Simulation summary

formula, symmetry, system, functional, remark, result, experimental value
TaCo3Si5, #119, -, PET-OMat-S (machine-learned potential), -, elastic constant C44 46.50 GPa; Poisson's ratio (Hill average) 0.350; longitudinal speed of sound in a polycrystal 6.131 km/s; transverse speed of sound in a polycrystal 2.948 km/s; elastic Debye temperature 412.7 K, -
NaGaS2, I-42d, -, PET-OMat-S (machine-learned potential), -, elastic constant C44 23.33 GPa; Poisson's ratio (Hill average) 0.327; longitudinal speed of sound in a polycrystal 4.398 km/s; transverse speed of sound in a polycrystal 2.229 km/s; elastic Debye temperature 259.0 K, -
AgGaTe2, P-4m2, -, r²SCAN, -, elastic constant C44 22.78 GPa; Poisson's ratio (Hill average) 0.337; longitudinal speed of sound in a polycrystal 3.436 km/s; transverse speed of sound in a polycrystal 1.702 km/s; elastic Debye temperature 181.8 K, "AgGaTe2 (I-42d): longitudinal speed of sound = 2.99 km/s; AgGaTe2 (chalcopyrite, I-42d): Debye temperature = 212 K"
Cd7MgS7Se, #160, -, SevenNet-l3i5 (machine-learned potential), -, elastic constant C44 13.67 GPa; Poisson's ratio (Hill average) 0.363; longitudinal speed of sound in a polycrystal 4.061 km/s; transverse speed of sound in a polycrystal 1.884 km/s; elastic Debye temperature 212.4 K, -
Zn2CrAl3O8, #166, -, PET-OMat-S (machine-learned potential), -, elastic constant C44 85.27 GPa; Poisson's ratio (Hill average) 0.274; longitudinal speed of sound in a polycrystal 8.256 km/s; transverse speed of sound in a polycrystal 4.607 km/s; elastic Debye temperature 707.8 K, -
La2Pt5Si2, #123, at the lattice parameters of Y2Pt5Si2, r²SCAN, -, elastic constant C44 90.49 GPa; Poisson's ratio (Hill average) 0.378; longitudinal speed of sound in a polycrystal 4.482 km/s; transverse speed of sound in a polycrystal 1.984 km/s; elastic Debye temperature 258.6 K, -
Ce2S2Te, #164, at the lattice parameters of Lu2S2Te, PBEsol, -, elastic constant C44 51.02 GPa; largest spin moment on one atom 0.853 μB; Poisson's ratio (Hill average) 0.357; longitudinal speed of sound in a polycrystal 4.283 km/s; transverse speed of sound in a polycrystal 2.022 km/s; elastic Debye temperature 233.7 K, -
Co3Cd2, #123, -, SevenNet-0 (machine-learned potential), doubtful: it relaxed to a cell whose proportions differ from the given one's by over 8%, elastic constant C44 57.19 GPa; Poisson's ratio (Hill average) 0.327; longitudinal speed of sound in a polycrystal 4.378 km/s; transverse speed of sound in a polycrystal 2.221 km/s; elastic Debye temperature 302.6 K, -